DFT results

Calculations on LiSiSe (space group P$\bar{3}$m1) with r2SCAN with independent particles and HSE06's gap, at long wavelengths yield a long-wave birefringence by independent particles of 0.073 and a long-wave refractive index by independent particles of 2.66. Calculations on K$_{6}$(XeO$_{6}$)(O$_{2}$) (space group P$\bar{1}$) with r2SCAN with independent particles and G0W0's gap, at long wavelengths yield a long-wave birefringence by independent particles of 0.043 and a long-wave refractive index by independent particles of 1.58. With r2SCAN with independent particles and HSE06's gap, at long wavelengths, we obtain for Cu$_{2}$GeSiHI$_{3}$ (space group P3m1) a long-wave birefringence by independent particles of 0.026 and a long-wave refractive index by independent particles of 2.53. With r2SCAN with independent particles and HSE06's gap, at long wavelengths, we obtain for 2H epsilon-gallium selenide a long-wave birefringence by independent particles of 0.015 and a long-wave refractive index by independent particles of 2.72. Measurements on it find a size of the birefringence of 0.34 (hexagonal, P-6m2, approximate) and a refractive index of 2.506 (at 1000 nm, along c, Mueller-matrix imaging ellipsometry).